We ran PBEsol on titanium nitride (space group #189) and found that its ΔE_f is -1.5 eV/atom. In the lab, TiN (cubic, Fm-3m) shows a formation enthalpy of -338.1 kJ/mol (298 K).
We ran rSCAN on Ga₂Al₂Te₅S (space group #8) (remark: doubtful: it includes the strain energy of another functional's geometry) and found that its ΔE_f is -0.5 eV/atom.
We ran TASK on Ca₆HfO₈ (space group #225) and found that its calculated min. direct gap is 5.808 eV.
We ran PBEsol on Lu₃InO₄F₄ (space group #1) and found that its S-wave velocity of the polycrystalline material is 2.531 km s⁻¹ and its Debye characteristic temperature from elastic data is 358.4 K.
When CaAgAl₆ (space group #123) is calculated with HSE06 (remark: doubtful: it includes the strain energy of another functional's geometry), the ΔE_f is -0.1 eV/atom.
We ran BEEF-vdW on Mg₂ScSn (space group #123) and found that its incompressibility is 55 GPa.
We ran r2SCAN on KO3 (space group P21) (remark: doubtful: differences from other cells or methods may come from unequal k-meshes, smearings or other settings) and found that its min. optical phonon freq. at Γ (imag. as negative) is 49.01 1/cm.
When NiAs-type AlP (space group P63/mmc) is calculated with PBEsol, the D(E) averaged from about 0.4 eV below to about 0.4 eV above E_F is 0.199 states/eV per atom.
We ran PET-OMat-S (machine-learned potential) on MnPb (space group #198) and found that its min. optical phonon freq. at Γ (imag. as negative) is 23.27 1/cm.
We ran PET-OMat-S (machine-learned potential) on CaAg3Zn2 (space group P6/mmm) and found that its elastic stiffness coefficient c44 is 24.97 GPa, its Poisson's ratio (Hill) is 0.319, its longitudinal sound velocity v_l (polycrystalline) is 3.806 km s⁻¹, its S-wave velocity of the polycrystalline material is 1.962 km s⁻¹ and its Debye characteristic temperature from elastic data is 240.2 K.
We ran r2SCAN on W₂Al (space group #194) and found that its cell volume per atom is 15 Å³ per atom.
We ran PBEsol on lithium zinc bromide (space group #82) and found that its low-frequency dielectric constant is 5.
When NbV2 (space group I41/amd) is calculated with PBEsol, the cell volume per atom is 15 Å³ per atom.
We ran HSE06 on K₃TaS₄ (space group #217) and found that its calculated min. direct gap is 3.511 eV.
We ran LDA on rhombohedral bismuth selenide (space group #166) (-4.5% axial strain in the [0001] direction) and found that its energy relative to the unstrained structure is 7.935 meV atom⁻¹ and its axial stress under uniaxial loading (tensile positive) is -2.062 GPa.
We ran r2SCAN on ZrNbVW (space group #216) and found that its ρ is 10.17 g cm⁻³, its mean nearest-neighbour distance is 2.811 Å, its a-axis length is 6.491 Å and its ⟨d_NN⟩ (Zr site, 8-fold coordination) is 2.811 Å.
We ran HSE06 on PbMgSSe (space group #12) and found that its calculated E_g is 1.5 eV.
We ran r2SCAN on Y₂NiZnSi₂ (space group #25) (P = 7.5 GPa) (remark: without LO-TO splitting) and found that its highest Γ-point phonon frequency is 404 1/cm.
When sulfuric acid (space group #15) (P = 3 GPa) is calculated with PET-OMAD-S+D3(BJ) (machine-learned potential), the cell volume per atom is 9 Å³ per atom. As measured, H2SO4 (C2/c) at ambient pressure has a volume of 11.15 Å³/atom (diffraction).
We ran EAM (force field) on hcp ruthenium (-1.5% axial strain in the [112̄0] direction) and found that its energy relative to the unstrained structure is 4.436 meV atom⁻¹ and its axial stress under uniaxial loading (tensile positive) is -6.825 GPa.
We ran PBEsol on ordered Ga₀.₂Al₀.₈Sb (space group #119) and found that its S-wave velocity of the polycrystalline material is 2.562 km s⁻¹ and its Debye characteristic temperature from elastic data is 275.9 K.
We ran PET-MAD-S 1.6 (machine-learned potential) on Ca₃W₂N₆ (space group #139) (biaxial ε_∥ = -1.2%, (001) plane) and found that its min. optical phonon freq. at Γ (imag. as negative) is 39.70 1/cm.
When HfAu4 (space group I4/m) (+0.5% uniaxial strain along [001]) is calculated with r2SCAN+SOC, the cell volume per atom is 18 Å³ per atom.
We ran PBEsol on CaLa₂TiO₆ (space group #146) and found that its low-frequency dielectric constant is 33.